First-principles data

- Heusler Co$_{2}$SnTi [Fm$\bar{3}$m]: DFT-r2SCAN shear modulus 92 GPa, Young's modulus 234 GPa
- Ga$_{4}$Sb$_{2}$SnTe [I$\bar{4}$2m]: DFT-HSE06 calculated least direct gap 0.66 eV, density 5.41 g/cm³, energy above competing phases 18 meV/atom
- HgMg$_{2}$Te$_{3}$ [Cc]: DFT-HSE06 calculated band gap 2.02 eV
- LaMnO$_{6}$SrTa [Pc]: r²SCAN+U bulk modulus 149 GPa
- AgCuSe$_{4}$SnZn [I$\bar{4}$]: DFT-r2SCAN net moment 0.00 μB per atom
- scheelite-type CaO$_{4}$Se: DFT-HSE06 calculated least direct gap 5.86 eV
- Ta3BC2 [Cmcm]: DFT-r2SCAN calculated band gap 0.00 eV
- Ca$_{2}$MgO$_{8}$Si$_{2}$Sr [P$\bar{3}$]: diffusion Monte Carlo on cohesion (with LDA's fixed nodes, against r²SCAN) correction by diffusion Monte Carlo to the cohesive energy -0.08 eV per atom
- Co$_{5}$GaMn$_{6}$ [P3m1]: DFT-r2SCAN energy of formation -0.18 eV per atom
- MgSb$_{2}$Se$_{4}$(012) [Cmc2$_{1}$]: r²SCAN+rVV10 (remark: may be polar) surface energy 0.32 J/m²
- MgPt$_{7}$ [Fm$\bar{3}$m]: the RPA on formation and cohesion (on r²SCAN's orbitals) cohesive energy by the RPA 5.39 eV per atom, formation energy by the RPA -0.34 eV per atom [experimental value: formation enthalpy -211.2 kJ/mol, or -0.2736 eV/atom (powder, 298 K, solution calorimetry in liquid tin)]
- InTi$_{2}$V(210) [Fm$\bar{3}$m]: DFT-r2SCAN surface energy 1.76 J/m²
- GeTeTi [Immm]: r²SCAN+rVV10 density 6.82 g/cm³, energy above competing phases 150 meV/atom, cohesive energy 4.32 eV/atom, states at Fermi level 0.54 per eV per atom
- CuInS$_{4}$Si [I$\bar{4}$]: DFT-r2SCAN calculated band gap 1.84 eV
- Cl$_{6}$Rb$_{2}$Si [Fm$\bar{3}$m]: r²SCAN+rVV10 volume 25.6 Å³ per atom
- Y2BeO4 [Pnma]: DFT-HSE06 calculated band gap 5.80 eV
- Te$_{3}$Y$_{2}$(010) [Fddd]: DFT-r2SCAN surface energy 0.39 J/m²
- Cs2WBr6 [I4/mmm]: DFT-r2SCAN largest atomic moment 1.30 μB, magnetisation 0.00 T
- Cs$_{2}$GaLi$_{3}$O$_{4}$ [Ibam], ion: Li, by: vacancy, directions: 1: r²SCAN (on a learned potential's structures, which DFT didn't relax again where its forces were small, with any size correction from that potential's own relaxations) migration barrier for Li by vacancies along the easiest path 0.30 eV
- F$_{3}$V [R$\bar{3}$c]: DFT-HSE06 largest atomic moment 1.54 μB, magnetisation 0.00 T, lead of parallel spins over the best other order -5 meV per magnetic atom
- cubic double perovskite MoFeBa2O6: DFT-r2SCAN volume 13.1 Å³ per atom [experimental value: volume 13.13 Å³/atom (diffraction)]
- Li$_{2}$O(111) [Fm$\bar{3}$m]: DFT-r2SCAN surface energy 0.66 J/m²
- Ra3Bi2O6 [I4/mmm], (100) surface: DFT-r2SCAN surface energy 0.40 J/m²
- FeTa [R$\bar{3}$m]: DFT-r2SCAN volume 14.6 Å³ per atom